First-principles data

When CuNi3S8 (R-3) is calculated with r2SCAN, the copper electric field gradient (V$_{zz}$) is 0.44 ×10²¹ V/m², the asymmetry parameter η of the Cu EFG tensor is 0.76, the size of the Cu NMR quadrupolar coupling C$_{Q}$ is 2.35 MHz, the highest pure quadrupole resonance frequency of copper is 1.29 MHz, the nickel electric field gradient (V$_{zz}$) is 1.34 ×10²¹ V/m² and the asymmetry parameter η of the Ni EFG tensor is 0.53.
We ran r2SCAN+U+rVV10 on trigonal InV$_{2}$Cl$_{6}$ (No. 162) and found that its volume is 23 Å³ per atom.
When orthorhombic rubidium lead iodide (No. 62) is calculated with r2SCAN+rVV10, the shortest Pb–I distance is 3.08 Å and the shortest Rb–I distance is 3.78 Å.
We ran r2SCAN+U+rVV10 on tetragonal Cs$_{2}$CuFeBr$_{6}$ (No. 139) and found that its average electron effective mass is 0.71 mₑ.
We ran r2SCAN on monoclinic Na$_{2}$Sb$_{2}$(C$_{2}$O$_{4}$)F$_{6}$ (No. 15) and found that its sodium electric field gradient (V$_{zz}$) is -0.73 ×10²¹ V/m², its asymmetry parameter η of the Na EFG tensor is 0.63, its size of the Na NMR quadrupolar coupling C$_{Q}$ is 1.84 MHz, its highest pure quadrupole resonance frequency of sodium is 0.978 MHz, its antimony electric field gradient (V$_{zz}$) is -31.0 ×10²¹ V/m² and its asymmetry parameter η of the Sb EFG tensor is 0.14.
We ran GW (G0W0@r2SCAN) on cubic In$_{3}$GaP$_{4}$ (No. 215) and found that its calculated energy gap is 1.6 eV. Experimentally, In0.75Ga0.25P (P63mc) has a band gap of 1.6 eV (nanostructure, 10 K, photoluminescence assigned to band-to-band emission).
We ran r2SCAN on Y2RhIrAl4 (Amm2) and found that its interband imaginary permittivity ε″ at 3 eV is 13 and its interband imaginary permittivity ε″ at 5 eV is 7.9.
We ran r2SCAN+rVV10 on trigonal CsLiReBr$_{6}$ (No. 163) and found that its in-plane (ab) hole effective mass is 6.4 mₑ and its hole effective mass along [001] is 17 mₑ.
When hexagonal CaMg$_{2}$(SO$_{4}$)$_{3}$ (No. 176) is calculated with GW (G0W0@r2SCAN), the calculated energy gap is 9.8 eV.
When RbCe2SbS8 (Cm) is calculated with r2SCAN+rVV10 shifted to the HSE06 gap, the n(589 nm, E ⊥ ab) is 2.90, the n (E ∥ a, λ = 589 nm) is 3.53 and the refractive index n along [010] at λ = 589 nm is 3.76.
When orthorhombic CsRbLi$_{4}$Sb$_{2}$ (No. 25) is calculated with r2SCAN+rVV10 shifted to the HSE06 gap, the static refractive index n(0) is 2.47, the clamped-ion dielectric permittivity ε(∞) is 6.10, the n at 589 nm is 3.02, the long-wavelength refractive-index anisotropy is 0.041, the birefringence at 589 nm is 0.290 and the E$_{onset}$ (direct absorption, α = 1/μm) is 1.93 eV.
When monoclinic Ru(NH$_{3}$)$_{4}$(HSO$_{3}$)$_{2}$ (No. 14) is calculated with r2SCAN+rVV10, the ruthenium electric field gradient (V$_{zz}$) is -1.65 ×10²¹ V/m², the asymmetry parameter η of the Ru EFG tensor is 0.58, the size of the Ru NMR quadrupolar coupling C$_{Q}$ is 18.4 MHz, the highest pure quadrupole resonance frequency of ruthenium is 5.20 MHz, the sulfur electric field gradient (V$_{zz}$) is -15.7 ×10²¹ V/m² and the asymmetry parameter η of the S EFG tensor is 0.45.